{"compound": "MnFe2Ni2", "space_group": "R-3m", "system": "Ru substituting for Fe, 1 in 14", "method": "r2SCAN meta-GGA", "lattice constant a [Å]": 4.114, "lattice constant c [Å]": 12.24, "mean distance from the doped site to its 8 nearest neighbours [Å]": 2.520, "change in volume per atom [%]": 0.720}
{"compound": "In4NP2As", "space_group": "#1", "system": "Ru-on-In substitution (Ru(In)) (site 3 of 4), 1 in every 16 substituted", "method": "r2SCAN meta-GGA", "lattice constant a [Å]": 4.114, "lattice constant b [Å]": 6.967, "lattice constant c [Å]": 6.965, "mean distance from the doped site to its 4 nearest neighbours [Å]": 2.129, "change in volume per atom [%]": -0.112}
{"compound": "YGa4Al", "space_group": "#51", "method": "r2SCAN meta-GGA", "remark": "doubtful", "lattice constant a [Å]": 6.146}
{"compound": "WMoS2Se2", "space_group": "#187", "method": "HSE06+D3", "lattice constant a [Å]": 3.200, "lattice constant c [Å]": 25.64}
{"compound": "CZTS", "space_group": "#121", "system": "Mn-on-Cu substitution (Mn(Cu)), 12.5% Mn doping", "method": "r2SCAN meta-GGA", "lattice constant a [Å]": 5.450, "lattice constant c [Å]": 10.90, "mean distance from the doped site to its 4 nearest neighbours [Å]": 2.397, "change in volume per atom [%]": 2.205}
{"compound": "CsAg3Se2", "space_group": "#12", "method": "r2SCAN meta-GGA", "lattice constant a [Å]": 16.74, "lattice constant b [Å]": 4.428, "lattice constant c [Å]": 9.256, "experimental value": "a = 16.742, b = 4.441, c = 9.097 Å (diffraction, on the paper's own axes)"}
{"compound": "A15 Ti3Au", "system": "Zn-on-Ti substitution (Zn(Ti)), 1 in every 24 substituted", "method": "r2SCAN meta-GGA", "lattice constant a [Å]": 5.083, "mean distance from the doped site to its 14 nearest neighbours [Å]": 2.950, "change in volume per atom [%]": -0.203}
{"compound": "MgScNiCu", "space_group": "#216", "system": "Cd-on-Sc substitution (Cd(Sc)), 1 in every 8 substituted", "method": "r2SCAN meta-GGA", "lattice constant a [Å]": 6.252, "mean distance from the doped site to its 8 nearest neighbours [Å]": 2.708, "change in volume per atom [%]": -0.334}
{"compound": "Sr2GeO4", "space_group": "P21/c", "system": "Pt substituting for Ge, 1 in 4", "method": "HSE06 hybrid DFT", "lattice constant a [Å]": 5.949, "lattice constant b [Å]": 7.280, "lattice constant c [Å]": 11.30, "mean distance from the doped site to its 4 nearest neighbours [Å]": 1.908, "change in volume per atom [%]": 2.586}
{"compound": "Sc5AlN6", "space_group": "#47", "method": "r2SCAN meta-GGA", "lattice constant a [Å]": 3.126, "lattice constant b [Å]": 4.463, "lattice constant c [Å]": 9.374}
{"compound": "La2Cu3Ga4Al", "space_group": "#115", "method": "r2SCAN meta-GGA", "lattice constant a [Å]": 4.234, "lattice constant c [Å]": 10.44}
{"compound": "SrPdSb", "space_group": "#194", "system": "Au-on-Pd substitution (Au(Pd)), 1 in every 12 substituted", "method": "r2SCAN meta-GGA", "lattice constant a [Å]": 4.553, "lattice constant c [Å]": 18.33, "mean distance from the doped site to its 3 nearest neighbours [Å]": 2.680, "change in volume per atom [%]": 0.529}